## SnGeSb4Te8, nanosheet
HSE06 results
calculated smallest direct gap: 0.548 eV

## BaCeNCl3 (space group Ima2)
PET-OMat-S (machine-learned potential) results
average volume per atom: 26 A^3/atom

## Ni4SiGe (space group P-6m2, No. 187), on the lattice of Pd4SiGe
PBE results
electronic DOS in a window of about ±0.2 eV centered on the Fermi energy: 0.800 states/eV per atom

## GeS2 (space group I-42d)
PBE+D3(BJ) results
calculated smallest direct gap: 2.562 eV

## Ge (space group Ia-3)
PBEsol results
average volume per atom: 21 A^3/atom
measured: Ge (Fd-3m): volume = 22.64 Å³/atom (298 K, diffraction)

## Sr2Hg4TlIn (space group R-3m, No. 166)
MACE-MPA-0 (machine-learned potential) results
formation energy per atom: -0.4 eV/atom

## CuNiO4, nanosheet
rVV10+U results
electronic DOS in a window of about ±0.2 eV centered on the Fermi energy: 0.349 states/eV per atom
spin polarization near the Fermi level: 91.92 %
maximum atom-resolved spin moment: 0.402 μB

## Ge3Si3N8 (space group C2, No. 5)
GLLB-SC results
remark: doubtful
direction-averaged hole mass m_h (harmonic mean): 1.696 m0

## Sr2HfNbO6 (space group P4/mmm)
PET-OMAD-S (machine-learned potential) results
average volume per atom: 13 A^3/atom

## Ge3Sn2C3 (space group P3m1, No. 156)
PBEsol results
average volume per atom: 16 A^3/atom

## B1 TaC
WC results
remark: without LO-TO splitting
maximum zone-center phonon frequency (no LO-TO splitting): 555 cm^-1

## Sr2ZrRuO6 (space group P4/mmm, No. 123)
MACE-MPA-0 (machine-learned potential) results
remark: not the ground state
c44: 60.93 GPa

## ZrNbO4 (space group P-4m2, No. 115)
PBE results
electronic DOS in a window of about ±0.2 eV centered on the Fermi energy: 0.644 states/eV per atom

## Nb2CN (space group P4/nmm, No. 129)
r²SCAN+rVV10 results
remark: doubtful
electronic DOS in a window of about ±0.4 eV centered on the Fermi energy: 0.447 states/eV per atom

## Ag2BrI (space group C2/m, No. 12), +1.2% shear strain between [010] and [100]
PBE+D3(BJ) results
remark: doubtful
direction-averaged hole mass m_h (harmonic mean): 0.545 m0

## IrRhAl2 (space group P4/mmm, No. 123), +2% biaxial strain in the (001) plane, other dimensions held
r2SCAN results
electronic DOS in a window of about ±0.2 eV centered on the Fermi energy: 0.279 states/eV per atom
mean Fermi velocity ⟨v_F⟩: 4.422 10⁵ m/s
strain energy: 16.90 meV per atom
half-trace of the in-plane stress tensor (compression negative): 9.774 GPa